DFT results

Q: What does r2SCAN give for SrW<sub>2</sub>P<sub>2</sub> in I4/mmm?
A: The mass density is 8.66 g/cm3, the energy above the lowest-energy combination of other phases is 135 meV per atom, the E<sub>coh</sub> is 5.44 eV per atom and the DOS at the Fermi level is 0.44 per eV per atom.

Task: estimate the r2SCAN result for rubidium chlorate in R3m.
Answer: volume 17.3 Å³ per atom
Experiment gives it a volume of 17.51 Å³/atom (diffraction).

Task: estimate the r2SCAN result for PbMnF6 in R-3m.
Answer: mass density 6.15 g/cm3, energy above the lowest-energy combination of other phases -121 meV per atom and E<sub>coh</sub> 4.11 eV per atom

Q: What does r2SCAN give for Cs<sub>2</sub>RbCoF<sub>6</sub> in Fm-3m?
A: The calculated E<sub>g</sub>^dir is 2.68 eV.

Q: What does HSE06 give for delafossite AgTaN2 in R-3m?
A: The calculated E<sub>g</sub>^dir is 2.14 eV.

Task: estimate the r2SCAN result for Co<sub>5</sub>NiPt<sub>2</sub> in P4/mmm.
Answer: ΔE<sub>f</sub> -0.08 eV per atom

Q: What does PBE give for V2ZnB2 in P-6m2, No. 187?
A: The incompressibility is 165 GPa.

Q: What does r2SCAN give for Ta3Co2Be in Fd-3m?
A: The magnetic moment per atom is 0.00 μ_B/atom.

Q: What does HSEsol give for CuPS in C2/c?
A: The volume is 17.4 Å³ per atom.

Q: What does r2SCANh give for Li<sub>7</sub>N<sub>2</sub>Cl in Imm2?
A: The ΔE<sub>f</sub> is -0.68 eV per atom.

Task: estimate the r2SCAN result for TiFe<sub>4</sub>P<sub>12</sub> in Im-3.
Answer: maximum local moment m<sub>max</sub> 0.86 μB, net magnetization 0.01 T, spin polarization ratio at the Fermi energy (absolute value) 89 % and magnetic energy difference ΔE = E<sub>other</sub> − E<sub>FM</sub> (lowest-energy other order) 25 meV per magnetic atom

Task: estimate the r2SCAN result for CuCr<sub>2</sub>Te<sub>3</sub>I in Ima2.
Answer: magnetic moment per atom 0.86 μ_B/atom
In the lab, CuCr2Te3I (phase not stated) shows a saturation moment per atom of 0.586 μB (4 K, at 10 kOe).

Q: What does r2SCAN+rVV10 give for RbTiI<sub>3</sub> in Pnma?
A: The magnetic moment per atom is 0.00 μ_B/atom.

Task: estimate the r2SCAN+U result for Rb<sub>3</sub>CrO<sub>4</sub> in P2<sub>1</sub>.
Answer: mass density 3.87 g/cm3 and energy above the lowest-energy combination of other phases 16 meV per atom

Q: What does r2SCAN give for YAu8 in I4/mmm?
A: The magnetic moment per atom is 0.00 μ_B/atom.

Task: estimate the r2SCAN result for tetragonal chromium monoboride.
Answer: volume 8.2 Å³ per atom
Measurements on CrB (Cmcm) find a volume of 8.55 Å³/atom (diffraction).

Task: estimate the r2SCAN result for U<sub>2</sub>Al<sub>3</sub>C<sub>4</sub> in P6<sub>3</sub>/mmc (remark: the crystal is unstable).
Answer: energy released on reaction with ice 3.47 eV per molecule

Q: What does r2SCAN give for Ti6Nb7Mo3Cu2 in P4mm?
A: The mass density is 7.59 g/cm3, the energy above the lowest-energy combination of other phases is 51 meV per atom, the E<sub>coh</sub> is 5.47 eV per atom and the DOS at the Fermi level is 1.32 per eV per atom.

Task: estimate the r2SCAN+rVV10 result for AlSn<sub>2</sub>PO<sub>6</sub> in P-31c (gap: HSE06, wavelength: 589, thickness: 500).
Answer: calculated Kane energy parameter of the lowest vertical band-to-band transition 1.74 eV

Task: estimate the r2SCAN result for K<sub>2</sub>PbNi<sub>2</sub>(CN)<sub>4</sub> in I4/mmm.
Answer: volume 18.1 Å³ per atom

Task: estimate the r2SCAN+U+rVV10 result for MgMnF<sub>4</sub> in P2<sub>1</sub>/c.
Answer: ΔE<sub>f</sub> -3.39 eV per atom

Task: estimate the PBE result for Cs<sub>4</sub>Th<sub>3</sub>O<sub>8</sub> in R-3m.
Answer: ΔE<sub>f</sub> -2.58 eV per atom

Q: What does HSE06 give for PbSiN2 in Pna21?
A: The calculated band gap is 2.03 eV.

Task: estimate the r2SCAN+U result for CsCuVF<sub>6</sub> in C2/c.
Answer: mass density 4.27 g/cm3 and energy above the lowest-energy combination of other phases -14 meV per atom